With PBEsol, we obtain for zinc-blende CdS in F-43m (remark: without LO-TO splitting) a highest zone-center phonon of 235 cm-1. Experiment gives CdS (F-43m) a highest zone-centre phonon of 246 cm⁻¹ (film, 4.1 nm, 100 K, in situ resonant Raman). With PBEsol, we obtain for Na2Te in Fm-3m (at 4.5 GPa) (remark: without LO-TO splitting) a highest zone-center phonon of 200 cm-1. Calculations on w-BN in P6$_{3}$mc with PBEsol (remark: without LO-TO splitting) yield a highest zone-center phonon of 1116 cm-1. In the lab, BN (hexagonal, AA' stacking, P63/mmc) shows a highest zone-centre phonon of 1366 cm⁻¹ (Raman spectroscopy). With PBEsol, we obtain for Pb$_{3}$CdSe$_{4}$ in R$\bar{3}$m (remark: without LO-TO splitting) a highest zone-center phonon of 153 cm-1.